Simulation summary

- triclinic VGa2Al8 [P-1, No. 2]: DFT-r2SCAN density of electronic states g(E) within roughly 0.4 eV on either side of the Fermi level 0.393 states/eV per atom
- monoclinic La4Ag2As4SO [Cm, No. 8]: DFT-HSE06 ΔEf -1.6 eV per atom
- Pb2Sn4S3Se3 [P-3m1], Cl substituting for Se (next to 6 Sn), 1 in 9: DFT-PBEsol calculated E_gap (HOMO-LUMO) 0.000 eV
- tetragonal MgCoB [P4/nmm, No. 129], neutral cobalt-site vacancy, cell size N_atoms = 24: DFT-HSE06 density of electronic states g(E) within roughly 0.4 eV on either side of the Fermi level 0.207 states/eV per atom
- AgOF [C2/m], (010) surface, 4.8 Å film: HISS (remark: doubtful: the cells may be in different spin or electronic states, so their differences needn't come from the stated change) ionization potential (IP) 6.9 eV
- triclinic Cs2ZnP2Se6 [P-1, No. 2], aluminum atom occupying a zinc lattice site, 1/4 substitution: BLYP M_tot per cell 1 Bohr magnetons, highest spin magnetic moment among all atomic sites 0.311 Bohr magnetons
- TiTaWRu [P4mm]: DFT-HSE06 (remark: doubtful: it includes the strain energy of another functional's geometry) ΔEf -0.4 eV per atom
- rhombohedral Rb3K2CuP2 [R-3m, No. 166]: DFT-r2SCAN (remark: doubtful) reciprocal of the direction-averaged inverse hole effective mass 1.576 m_e
- rhombohedral In6NP4As [R3, No. 146], sulfur atom occupying a phosphorus lattice site (site 2 of 2), 1/8 substitution: DFT-r2SCAN cell length a 7.116 angstrom, c 20.02 angstrom, avg. dopant–NN distance (4 neighbors) 2.652 angstrom, relative change in mean atomic volume 1.229 %
- CuAl5 [P4/mmm], Zn substituting for Al (site 1 of 3), 1 in 20: DFT-PBEsol density of electronic states g(E) within roughly 0.4 eV on either side of the Fermi level 0.339 states/eV per atom
- monoclinic Ge2Sb4S3Te5 [Cm, No. 8], copper atom occupying a germanium lattice site (site 2 of 2), 1/6 substitution: DFT (LDA) (remark: doubtful: it includes the strain energy of another functional's geometry) substitution energy 1.3 eV
- tetragonal Li8N2Te [I41md, No. 109], bismuth atom occupying a tellurium lattice site, 1/4 substitution: DFT-r2SCAN cell length a 7.171 angstrom, avg. dopant–NN distance (12 neighbors) 2.963 angstrom, relative change in mean atomic volume 0.493 %
- V12IrRh3 [Fm-3]: MACE-MPA-0 (machine-learned potential) modulus of rigidity (Hill average) 85.30 GPa, Young's modulus (Voigt–Reuss–Hill average) 224.7 GPa, Γ-point frequency of the computational cell's topmost phonon branch 208.1 cm^-1, energy of mixing ΔE_mix (reference states: V3Ir and V3Rh, both in space group Pm-3n) -0.849 meV atom⁻¹, Poisson's ratio (Hill) 0.317, speed of sound (longitudinal, polycrystalline) 6.086 km s⁻¹
- rhombohedral AgGaTe2 [R3m, No. 160], (11-20) surface plane, 11.1 Å thick layer: PBEsol+D3 E_vac − E_CBM 4.6 eV
- ZnAl2O4 spinel [Fd-3m, No. 227], carbon atom occupying a zinc lattice site, 1/8 substitution: M06-SX calculated widest gap in the density of states around EF 4.648 eV, calculated E_gap (HOMO-LUMO) 4.648 eV
- orthorhombic perovskite MgTiO3: DFT-PBEsol volume 10 A^3/atom [experiment: MgTiO3 (R-3): volume = 10.25 Å³/atom (diffraction)]
- trigonal SrAg2S2 [P-3m1, No. 164], sodium atom occupying a strontium lattice site, 1/9 substitution: r²SCAN+SOC calculated widest gap in the density of states around EF 1.242 eV, calculated E_gap (HOMO-LUMO) 0.000 eV
- trigonal InAlNSb [P3m1, No. 156], neutral nitrogen-site vacancy (next to 1 Al), cell size N_atoms = 32: DFT-PBEsol density of electronic states g(E) within roughly 0.4 eV on either side of the Fermi level 0.234 states/eV per atom
- cubic Sc2Rh6B [Fm-3m, No. 225], neutral rhodium-site vacancy, cell size N_atoms = 36: DFT-PBEsol density of electronic states g(E) within roughly 0.4 eV on either side of the Fermi level 0.759 states/eV per atom
- Hf3TiSe8 [P-3m1]: DFT (LDA) (remark: doubtful: it includes the strain energy of another functional's geometry) energy of mixing ΔE_mix (reference states: HfSe2 and TiSe2, both in space group P-3m1) 14.00 meV atom⁻¹
- AlB2-type ZrB2 [P6/mmm, No. 191]: DFT-HSE06 density of electronic states g(E) within roughly 0.4 eV on either side of the Fermi level 0.089 states/eV per atom
- SnO [Pca21], Cu substituting for Sn, 1 in 16: DD-PBE0 (remark: doubtful) calculated widest gap in the density of states around EF 1.375 eV [experiment: undoped SnO (P4/nmm): band gap = 0.7 eV]
- orthorhombic Ba2CuGe3 [Fmmm, No. 69], neutral germanium-site vacancy (site 2 of 2), cell size N_atoms = 24: HSE12s density of electronic states g(E) within roughly 0.4 eV on either side of the Fermi level 0.342 states/eV per atom
- tetragonal OsAl2B2 [P4/mbm, No. 127]: vdW-DF-cx density of electronic states g(E) within roughly 0.4 eV on either side of the Fermi level 0.246 states/eV per atom